Ti2Si3 in Fmmm by DFT-PBEsol => mean surface energy of the equilibrium morphology 1.67 J m⁻², percentage area of the main crystallographic form in the equilibrium habit 36 %, particle flatness (Wulff model) 1.1, Wulff shape elongation 1.17, Wulff crystal sphericity 0.95, E_form (5 nm NP) -0.450 eV/atom
monoclinic AgCdAlTe3 in Cc, (010)-oriented surface by r2SCAN+rVV10 => surface energy γ 0.4 J m⁻²
ZrAu2Cd in Fm-3m by DFT (r2SCAN) => ΔEf -0.5 eV/atom
monoclinic Sc4ZrN5 in C2/m, (101)-oriented surface by DFT (r2SCAN) => electron work function 2.4 eV
ZrAgZn in P63/mmc, (10-12) surface by RPBE => adsorption energy of intact O2 (RPBE) -3.08 eV
orthorhombic Mn4Fe3Al in Immm by DFT (r2SCAN) => ferromagnetic stabilization energy relative to the lowest competing magnetic order -113.3 meV per magnetic atom
cubic bismuth orthosilicate (Bi4Si3O12) in I-43d by hybrid DFT (HSE06) => theoretical band gap Eg 5.3 eV [measured: optical gap 4.35 eV (single crystal, transmission cut-off wavelength)]
trigonal Tm3N2 in P-3m1, (10-11)-oriented surface by r2SCAN+rVV10 => surface energy γ 1.6 J m⁻²
Rb2Pb2Te3 in C2/c by r2SCAN+rVV10 => mass per unit volume 5.68 g cm⁻³, ΔE vs. competing phases 7 meV atom⁻¹, cohesive energy Ec 3.00 eV/atom
tetragonal Hf3Ge in P42/n, (210)-oriented surface by r2SCAN+rVV10 => electron work function 3.6 eV
monoclinic HgGa4Sb4Te in Cm by r2SCAN+rVV10 => mass per unit volume 6.14 g cm⁻³, ΔE vs. competing phases 15 meV atom⁻¹, cohesive energy Ec 2.85 eV/atom
rhombohedral CuAu4 in R-3m, (01-15)-oriented surface by DFT (r2SCAN) => electron work function 5.1 eV
Sc3WO7 in C2221 by DFT (r2SCAN) => V/N 11 Å3/atom
BeAlSiO4(OH) in P21/c by hybrid DFT (HSE06) => theoretical direct band gap 7.67 eV
monoclinic Ag2CdSiSe2S2 in Pc, (110)-oriented surface by DFT (r2SCAN) => surface energy γ 0.2 J m⁻²
triclinic Zr7N8 in P-1, (120)-oriented surface by DFT (r2SCAN) => surface energy γ 1.5 J m⁻²
trigonal Sc2In4O9 in P-3c1, (01-12)-oriented surface by G0W0 from r2SCAN, with the vacuum from r2SCAN => G0W0 electron affinity of the most stable surface 2.99 eV, IP (G0W0, most stable surface) 7.35 eV
monoclinic SrBi2O4 in C2/m by r2SCAN+rVV10 => ΔEf -1.9 eV/atom
spinel CdAl2O4 in Fd-3m by DFT (r2SCAN) => ΔEf -2.7 eV/atom [measured: formation enthalpy -1917 kJ/mol (298 K, Kubaschewski's thermochemical tables)]
CsBiHgTe3 in Cmcm by r2SCAN+rVV10 => magnetic moment 0.0 Bohr magnetons per atom
triclinic Hg3Cd8OsTe12 in P1, (111)-oriented surface by r2SCAN+rVV10 => surface energy γ 0.3 J m⁻²
rhombohedral AgBiP2Se6 in R-3 by r2SCAN+rVV10 => mass per unit volume 5.52 g cm⁻³, ΔE vs. competing phases -17 meV atom⁻¹, cohesive energy Ec 3.14 eV/atom
tetragonal Hf2Ti3Si4 in P41212, (110)-oriented surface, slab: large by RPBE => ΔE_O (RPBE) -2.661 eV
orthorhombic Sc6Fe2In in Immm by DFT (r2SCAN) => shear modulus μ 36 GPa, E-modulus 92 GPa